Computed values

Formula & Space group & measured & Theory & Result \\
\hline
monoclinic RbAuI2Br2 & P21/c & - & HSE06 & calculated energy band gap 1.63 eV \\
orthorhombic Hf2TaO2N3 & Cmcm & - & r2SCAN & formation enthalpy -2.41 eV per atom \\
PbUO4 & R-3m & - & r2SCAN+rVV10 & net magnetization 0.00 μ_B/atom \\
orthorhombic K2NiP2 & Cmcm & - & r2SCAN+rVV10 & calculated minimum direct band gap 0.75 eV \\
MgAl3Te4I & R3m & - & r2SCAN+rVV10 & formation enthalpy -0.65 eV per atom \\
triclinic Rb2InCrI6 & P-1 & - & r2SCAN & net magnetization 0.00 μ_B/atom \\
orthorhombic Pa3Mo3Ga8 & Immm & - & r2SCAN & theoretical density 9.97 g/cm³; E_coh 4.50 eV per atom; density of states at the Fermi level 0.642 per eV per atom \\
cubic MgPt & Pm-3m & MgPt (P213): formation enthalpy = -157 kJ/mol (give or take 0.022, at 298 K, by solution calorimetry) & r2SCAN & formation enthalpy -0.88 eV per atom \\